DFT results

Ga5NAs3Sb (R3m) by GGA-PBEsol → average volume per atom 21.5 Å^3/atom
rhombohedral Ir-Ru compound IrRu6 (R-3m) by HSE06 → average volume per atom 13.4 Å^3/atom
tetragonal palladium copper phosphide Pd5CuP (P4/mmm) by LDA → average volume per atom 13.8 Å^3/atom
zircon-type LuO4V (I4_1/amd), -1.5% equibiaxial strain in (001) by r²SCAN → average volume per atom 12.6 Å^3/atom [observed: unstrained LuO4V (I41/amd): volume 12.80 Å³/atom (298 K, diffraction)]
Nb2SnReSe8 (Cm), +0.75% uniaxial strain along [010] by r²SCAN+rVV10 → average volume per atom 22.8 Å^3/atom
monoclinic CPb3Si (Cm) by r²SCAN → average volume per atom 26.4 Å^3/atom
gamma-TiAl (P4/mmm), +0.5% uniaxial strain along [001] by LDA → average volume per atom 15.3 Å^3/atom
ZnHg3S4 (R3m) by GGA-PBEsol → average volume per atom 23.9 Å^3/atom